W3Se2Te4 in P-6m2, -2.4% uniaxial strain along [0001]; r2SCAN+rVV10 (remark: without LO-TO splitting); top optical phonon 293 cm-1
ZnCdGa$_{4}$O$_{8}$ in C2/m, +2.4% [001]/[010] shear strain; GGA-PBEsol (remark: without LO-TO splitting); top optical phonon 676 cm-1
PbSnSe2 in R3m; HSE (remark: without LO-TO splitting); top optical phonon 167 cm-1
TiSiC2 in P3m1, at 3 GPa; GGA-PBEsol (remark: without LO-TO splitting); top optical phonon 731 cm-1
Ba$_{2}$HfO$_{4}$ in I4/mmm; r²SCAN (remark: without LO-TO splitting); top optical phonon 544 cm-1
BaPdH6 in R-3m, on the lattice of SrPdH6; r²SCAN (remark: without LO-TO splitting); top optical phonon 2053 cm-1
alpha-Ge$_{3}$N$_{4}$; GGA-PBEsol (remark: without LO-TO splitting); top optical phonon 876 cm-1; vs experiment: Ge3N4 (Fd-3m): highest zone-centre phonon 856 cm⁻¹ (powder, Raman spectroscopy)
LaBiO$_{2}$Se in P2$_{1}$/m, +3% [001] uniaxial strain, lateral dimensions fixed; r²SCAN (remark: without LO-TO splitting); top optical phonon 412 cm-1
LiYS$_{2}$ in I4$_{1}$/amd, under biaxial strain of +1.6% in the (001) plane; GGA-PBEsol (remark: without LO-TO splitting); top optical phonon 271 cm-1
BeAl$_{2}$Te$_{3}$Se in P1, +3% [100] uniaxial strain, lateral dimensions fixed; r²SCAN (remark: without LO-TO splitting); top optical phonon 439 cm-1
TiMo3Si2C6 in P3m1, +1.5% uniaxial strain along [0001], other dimensions held; r²SCAN (remark: without LO-TO splitting); top optical phonon 739 cm-1
Ta$_{2}$VMo in Fm$\bar{3}$m; GGA-PBEsol (remark: without LO-TO splitting); top optical phonon 247 cm-1
W$_{4}$Se$_{5}$Te$_{3}$ in P3m1, +3% [1$\bar{1}$00] uniaxial strain, lateral dimensions fixed; rVV10 (remark: without LO-TO splitting); top optical phonon 274 cm-1
WZ InAs, uniaxially strained by +1.6% along [0001]; r²SCAN (remark: without LO-TO splitting); top optical phonon 210 cm-1; vs experiment: InAs (P63mc): highest zone-centre phonon 217.2 cm⁻¹ (nanostructure, 78 K, Raman scattering)
MgYSc$_{2}$O in P4/mmm; GGA-PBEsol (remark: without LO-TO splitting); top optical phonon 413 cm-1
Ga$_{3}$AlP$_{2}$Sb$_{2}$ in R3m; r²SCAN (remark: without LO-TO splitting); top optical phonon 431 cm-1
Sr$_{2}$Zn$_{3}$Ge in Pmm2; GGA-PBEsol (remark: without LO-TO splitting); top optical phonon 216 cm-1
L12 TiIr$_{3}$ in Pm$\bar{3}$m, P = 20 GPa; DFT-LDA (remark: without LO-TO splitting); top optical phonon 254 cm-1
Sr3Bi2Se6 in R-3m, -1.5% uniaxial strain along [1-100], other dimensions held; r2SCAN+D3(BJ) (remark: without LO-TO splitting); top optical phonon 208 cm-1
LiYSSe in R3m; GGA-PBEsol (remark: without LO-TO splitting); top optical phonon 292 cm-1
InGaBAlP4 in Pm, -1.2% uniaxial strain along [001]; MACE-MPA-0 (machine-learned potential) (remark: without LO-TO splitting); top optical phonon 510 cm-1
Cd$_{4}$HgSe$_{2}$Te$_{3}$ in Imm2; GGA-PBEsol (remark: without LO-TO splitting); top optical phonon 174 cm-1
SrCa$_{2}$O$_{3}$ in P$\bar{3}$m1, P = 2 GPa; GGA-PBEsol (remark: without LO-TO splitting); top optical phonon 502 cm-1
Cd2Zn3S2Te3 in R3m, at 0.5 GPa; r²SCAN (remark: without LO-TO splitting); top optical phonon 316 cm-1
Ba$_{3}$InO$_{4}$F in I4/mcm; GGA-PBEsol (remark: without LO-TO splitting); top optical phonon 591 cm-1
Ba$_{3}$SrPb$_{2}$S$_{8}$ in C2, fixed Ba$_{3}$SrSn$_{2}$S$_{8}$ cell; GGA-PBEsol (remark: without LO-TO splitting); top optical phonon 306 cm-1
CaZn$_{4}$Se$_{4}$Te in Imm2; r²SCAN (remark: without LO-TO splitting); top optical phonon 278 cm-1
MoSe$_{2}$ in R$\bar{3}$m; DFT-LDA (remark: without LO-TO splitting); top optical phonon 304 cm-1; vs experiment: MoSe2 (2H, P63/mmc): highest zone-centre phonon 353 cm⁻¹ (few layers, film, 2 layers, 300 K, confocal Raman)
Heusler ZrPd$_{2}$Sn; DFT-LDA (remark: without LO-TO splitting); top optical phonon 166 cm-1
TiV$_{2}$ in Cmmm; GGA-PBEsol (remark: without LO-TO splitting); top optical phonon 273 cm-1
Nb$_{2}$RuAg in P4/mmm, fixed Nb$_{2}$RuNi cell; PET-OMat-S (machine-learned potential) (remark: without LO-TO splitting); top optical phonon 278 cm-1
RaZrO3 in Pm-3m; r2SCAN+D3(BJ)-ATM (remark: without LO-TO splitting); top optical phonon 459 cm-1